Crystal  Symmetry  Method  Result  expt.
face-centered cubic lithium  -  PBEsol+SOC  bulk modulus 14 GPa  Li (Im-3m): bulk modulus 11.6 GPa (experimental value quoted from Kittel's table)
La3Au  #194  PET-OMat-S (machine-learned potential)  formation energy -0.27 eV per atom  -